Calculated properties

r²SCAN predicts that Ca$_{5}$ZnO$_{6}$ (No. 12) (remark: without LO-TO splitting) has a highest Γ-point phonon frequency of 499 cm⁻¹.
r2SCAN+rVV10 gives Mg(ClO$_{3}$)$_{2}$·2H$_{2}$O (No. 14) (remark: without LO-TO splitting) a highest Γ-point phonon frequency of 3630 cm⁻¹.
r²SCAN gives CsHf$_{2}$(AsO$_{4}$)$_{3}$ (No. 167) (remark: without LO-TO splitting) a highest Γ-point phonon frequency of 1014 cm⁻¹.
In experiments on KAsF6 (R-3), the highest zone-centre phonon is 703 cm⁻¹ (powder, infrared absorption). r²SCAN predicts that KAsF$_{6}$ (No. 148) (remark: without LO-TO splitting) has a highest Γ-point phonon frequency of 678 cm⁻¹.